Formula & Space group & Functional & Result & experimental value \\
\hline
magnesium hafnate (MgHfO3) & R-3, No. 148 & HSE06 hybrid DFT & volume 11.5 Å³ per atom & - \\
GaAlN2 & Cm, No. 8 & r2SCAN+D4 & mean electronic relative permittivity 4.759; long-wavelength refractive index (mean over directions) 2.182 & Al0.5Ga0.5N (alloy, P63mc): electronic permittivity = 4.4 (film, in the basal plane, infrared ellipsometry) \\